At the MACE-MPA-0 (machine-learned potential) level, TaW2BC in #26 shows a bulk modulus B0 of 346 GPa.
At the MACE-MPA-0 (machine-learned potential) level, SrAlBr6 (strontium aluminum bromide) in #225 shows a lowest zone-center optical phonon frequency (negative if imaginary) of 28.52 cm⁻¹.
According to r2SCAN, intermetallic FeCoAl2 in #123 (remark: doubtful) has a density of states within about 0.2 eV of the Fermi energy of 0.543 states/eV per atom, a Fermi-surface average of vF of 3.364 10⁵ m/s, a near-EF spin polarization of -65.04 % and a highest spin magnetic moment among all atomic sites of 1.337 Bohr magnetons.
According to SCAN, L12 TiPd3 has a V/N of 14.6 Å³ per atom. As measured, TiPd3 (Pm-3m) has a volume of 13.94 Å³/atom (diffraction).
According to SevenNet-0 (machine-learned potential), CoNi2Si3 (cobalt nickel silicide) in #123 (remark: doubtful: it relaxed to a cell whose proportions differ from the given one's by over 8%) has a V/N of 11.3 Å³ per atom.
At the HSE06 level, intermetallic CrRu2MgZn in #59 (+2.25% biaxial strain in (100), no Poisson relaxation) shows a theoretical Eg of 0.00 eV.
At the GW (G₀W₀@r²SCAN) level, ordered Cs0.5Rb0.5O in #15 shows a theoretical Eg of 3.68 eV.
At the PBEsol level, PbMgSSe in #8 shows a CBM effective mass of 0.19 m_0.
According to MS1, tetragonal La2CoO4 in #139 (remark: doubtful: it includes the strain energy of another functional's geometry) has a formation energy of -2.86 eV atom⁻¹.
According to HISS, intermetallic FeCo3Au3 in #8 has a density of states within about 0.2 eV of the Fermi energy of 0.260 states/eV per atom, a near-EF spin polarization of -25.87 % and a highest spin magnetic moment among all atomic sites of 3.383 Bohr magnetons.
According to rev-vdW-DF2, Sb2Se2S in R3m (remark: doubtful: the gap is so narrow that the bands may be inverted) has an orientationally averaged effective hole mass (harmonic average) of 0.845 m_0.
According to MACE-MPA-0 (machine-learned potential), intermetallic Ni2CuSn4 in #166 has a formation energy of -0.15 eV atom⁻¹.